## SrRh2SiGe (I4mm, tetragonal)
PET-MAD-S 1.6 (machine-learned potential) results
volume per atom: 18.7 Å^3/atom

## In6GaN6Sb (R3m)
DFT-r2SCAN results
D_calc: 6.590 g/cm3
average nearest-neighbor distance ⟨dNN⟩: 2.175 Å
unit cell dimension a: 3.453 Å
c-axis lattice parameter: 70.61 Å
average nearest-neighbor distance at the 4-coordinate N site: 2.139 Å

## MoW3Co8 intermetallic (P-4m2, tetragonal)
SevenNet-l3i5 (machine-learned potential) results
heat of formation: -0.13 eV per atom

## BaSi2 (P4332), +1.2% biaxial strain in the (001) plane
LAK results
calculated VBM–CBM gap: 0.33 eV
observed: unstrained BaSi2 (orthorhombic BaSi2 type, Pnma): band gap 1.3 eV (300 K, indirect)

## U2OsC2 (I4/mmm), +1.2% biaxial strain in the (001) plane
DFT-PBEsol results
lowest zone-center optical phonon frequency (negative if imaginary): 91.76 cm^-1

## BeCdHgSe3 (P3m1), -1% biaxial strain in the (0001) plane
GLLB-SC results
conduction-band effective mass: 0.09 m_e

## Fe2CuAl2Ga intermetallic (I4/mmm, tetragonal)
PET-OMat-S (machine-learned potential) results
heat of formation: -0.23 eV per atom

## PbNa2GeO4 (I222, orthorhombic), cell parameters taken from PbAg2GeO4
SCAN0 results
calculated lowest direct band-gap energy E_dir: 5.075 eV

## Ba2PtCu intermetallic (P21/m, monoclinic)
DFT-HSE06 results
transverse sound velocity vt of the polycrystalline aggregate: 1.405 km/s
Debye characteristic temperature from elastic data: 146.9 K

## Rb8AgAuBr6 (Immm)
DFT-HSE06 results
calculated VBM–CBM gap: 2.77 eV

## MnPb4 intermetallic (Fmmm, orthorhombic)
MVS results
remark: not the ground state
N(E) within ~0.4 eV of EF: 0.531 states/eV per atom
largest atomic spin magnetic moment: 3.876 Bohr magnetons

## Cs3MoO3F3 (R3, rhombohedral)
AM05 results
conduction-band effective mass: 2.68 m_e

## SrAgZn intermetallic (P-62m, hexagonal)
DFT-PBEsol results
remark: without LO-TO splitting
highest phonon wavenumber at q = 0 (without LO–TO splitting): 147 cm^-1

## Ti2Ni intermetallic (I4/mcm, tetragonal)
MS-B86bl results
N(E) within ~0.2 eV of EF: 1.463 states/eV per atom

## MnCo intermetallic (Pm-3m, cubic), uniaxial [001] strain of +3%
PBEsol+SOC results
net magnetization: 2.00 μ_B/atom

## NbPt3 (Pm-3m), -0.75% uniaxial strain along [001]
DFT-PBEsol results
volume per atom: 15.4 Å^3/atom
observed: unstrained NbPt3 (P21/m): volume 15.35 Å³/atom (diffraction)

## yttrium scandium nitride (YSc4N5) (I4/m, tetragonal)
PET-MAD-S 1.6 (machine-learned potential) results
elastic modulus C44: 153.8 GPa
Poisson's ratio (Voigt–Reuss–Hill average): 0.170
speed of sound (longitudinal, polycrystalline): 9.020 km/s
transverse sound velocity vt of the polycrystalline aggregate: 5.686 km/s
Debye characteristic temperature from elastic data: 814.0 K

## Fe4IrGa5 intermetallic (P4/mmm, tetragonal)
rSCAN results
remark: doubtful: it includes the strain energy of another functional's geometry
heat of formation: 0.01 eV per atom

## barium titanium selenide (P3m1, trigonal)
DFT-PBEsol results
elastic modulus C13: 40.82 GPa
elastic modulus C33: 72.55 GPa
elastic modulus C44: 28.63 GPa
Poisson's ratio (Voigt–Reuss–Hill average): 0.338
speed of sound (longitudinal, polycrystalline): 3.922 km/s
transverse sound velocity vt of the polycrystalline aggregate: 1.941 km/s

## AsOF (Pnma, orthorhombic)
rev-vdW-DF2 results
D_calc: 4.192 g/cm3
average nearest-neighbor distance ⟨dNN⟩: 1.828 Å
unit cell dimension a: 8.361 Å
lattice constant b: 4.011 Å
shortest interatomic distance involving As: 1.827 Å

## 2H-copper aluminum oxide (P63/mmc, hexagonal), +6.75% shear, axes [1-100] and [0001]
MN12-SX results
calculated VBM–CBM gap: 3.66 eV

## tungsten molybdenum nitride (WMo5N3) (P3m1, trigonal)
DFT-HSE06 results
volume per atom: 11.7 Å^3/atom

## C13H11Br2N2Sb (Cm, monoclinic)
DFT (LDA) results
remark: doubtful
conduction-band effective mass: 3.83 m_e

## BaAl2GeO6 (R-3, rhombohedral)
DFT-HSE06 results
calculated lowest direct band-gap energy E_dir: 5.945 eV
directionally averaged hole effective mass (harmonic mean): 1.748 m_e